Simulation summary

r²SCAN run on Sc2Pt4GaGe (Amm2) (remark: metallic, and in good metals electrons carry most of the heat) finished: B/G ratio = 2.69, vl = 4.44 km/s, transverse wave speed cT = 2.21 km/s, average sound velocity = 2.48 km/s, Debye temperature = 290 K, lower limit of lattice thermal conductivity = 0.76 W/m·K
r²SCAN run on La5Cu4Zn (P4/mmm) (remark: metallic, and in good metals electrons carry most of the heat) finished: B/G ratio = 2.46, vl = 3.53 km/s, transverse wave speed cT = 1.81 km/s, average sound velocity = 2.03 km/s, Debye temperature = 207 K, lower limit of lattice thermal conductivity = 0.47 W/m·K
r²SCAN run on Ba9Ge4O (I4/m) finished: B/G ratio = 1.74, vl = 3.07 km/s, transverse wave speed cT = 1.75 km/s, average sound velocity = 1.94 km/s, Debye temperature = 175 K, lower limit of lattice thermal conductivity = 0.33 W/m·K
r²SCAN+U run on NiPt2F8 (C2/m, No. 12) finished: B/G ratio = 2.69, vl = 3.62 km/s, transverse wave speed cT = 1.80 km/s, average sound velocity = 2.02 km/s, Debye temperature = 258 K, lower limit of lattice thermal conductivity = 0.74 W/m·K
r²SCAN run on filled skutterudite LaOs4As12 (remark: metallic, and in good metals electrons carry most of the heat) finished: B/G ratio = 1.60, vl = 5.29 km/s, transverse wave speed cT = 3.09 km/s, average sound velocity = 3.42 km/s, Debye temperature = 385 K, lower limit of lattice thermal conductivity = 0.91 W/m·K [experimental value: Debye temperature = 360 K (polycrystal, calorimetric, relaxation calorimetry)]
r²SCAN+rVV10 run on GaHf2Te4 (C2/m, No. 12) (remark: metallic, and in good metals electrons carry most of the heat) finished: B/G ratio = 1.48, vl = 2.84 km/s, transverse wave speed cT = 1.69 km/s, average sound velocity = 1.87 km/s, Debye temperature = 179 K, lower limit of lattice thermal conductivity = 0.36 W/m·K
r²SCAN run on NdGaGe2O7 (P21/c, No. 14) finished: B/G ratio = 2.35, vl = 6.33 km/s, transverse wave speed cT = 3.30 km/s, average sound velocity = 3.69 km/s, Debye temperature = 474 K, lower limit of lattice thermal conductivity = 1.3 W/m·K
r²SCAN run on La3Tl (Pm-3m, No. 221) (remark: metallic, and in good metals electrons carry most of the heat) finished: B/G ratio = 1.65, vl = 2.89 km/s, transverse wave speed cT = 1.67 km/s, average sound velocity = 1.86 km/s, Debye temperature = 173 K, lower limit of lattice thermal conductivity = 0.34 W/m·K